DFT results

Within SevenNet-0 (machine-learned potential), orthorhombic SnGe₈Pb₃ (Pmm2) (at 0.5 GPa) (remark: doubtful: it relaxed to a cell whose proportions differ from the given one's by over 8%) is found to have an average volume per atom of 29 Å³/atom.
Within DFT (r2SCAN), cubic VCo₃S₄ (P-43m) is found to have an average volume per atom of 17 Å³/atom.
W2SiGe (Cmmm) was studied in DFT (r2SCAN), where its average volume per atom equals 15 Å³/atom.
Within r2SCAN+rVV10, rhombohedral TiV₃O₆ (R3) is found to have an average volume per atom of 10 Å³/atom.
Within DFT (r2SCAN), hexagonal TaRu₂ (P6₃/mmc) is found to have an average volume per atom of 15 Å³/atom.
Within hybrid DFT (HSE06), trigonal Mg₂HgZn₅Se₈ (P3m1) is found to have an average volume per atom of 25 Å³/atom.
Mn2SnNi9 (P-3m1) was studied in DFT (PBEsol), where its average volume per atom equals 11 Å³/atom.
Within hybrid DFT (HSE06), monoclinic Ba₂SrPbPt₂O₆ (Cm) is found to have an average volume per atom of 17 Å³/atom.
CsO3I (R3m) was studied in hybrid DFT (HSE06), where its average volume per atom equals 21 Å³/atom. As measured, it has a volume of 20.37 Å³/atom (296 K, diffraction).
Nb2GaC MAX phase (P63/mmc) (-1.5% biaxial strain in the (0001) plane) was studied in DFT (PBEsol), where its average volume per atom equals 14 Å³/atom.
NaBC (P-6m2) was studied in PBEsol+D3(BJ), where its average volume per atom equals 9 Å³/atom.
Within r2SCAN+SOC, orthorhombic Hf₂Nb₂CN₂ (Imm2) is found to have an average volume per atom of 13 Å³/atom.
rhombohedral GaBAs₂ (R3m) (at 2.5 GPa) was studied in MACE-MPA-0 (machine-learned potential), where its average volume per atom equals 18 Å³/atom.
chalcopyrite silver gallium ditelluride was studied in rev-vdW-DF2, where its average volume per atom equals 32 Å³/atom. As measured, AgGaTe2 (I-42d) has a volume of 29.51 Å³/atom (diffraction).
rhombohedral In₃GaSe₂S₂ (R3m) (-1.5% uniaxial strain along [11-20]) was studied in PET-OMat-S+D3(BJ) (machine-learned potential), where its average volume per atom equals 26 Å³/atom.
trigonal CaNi₄S₂O₆ (P-3m1) was studied in DFT (PBEsol) (remark: doubtful), where its average volume per atom equals 12 Å³/atom.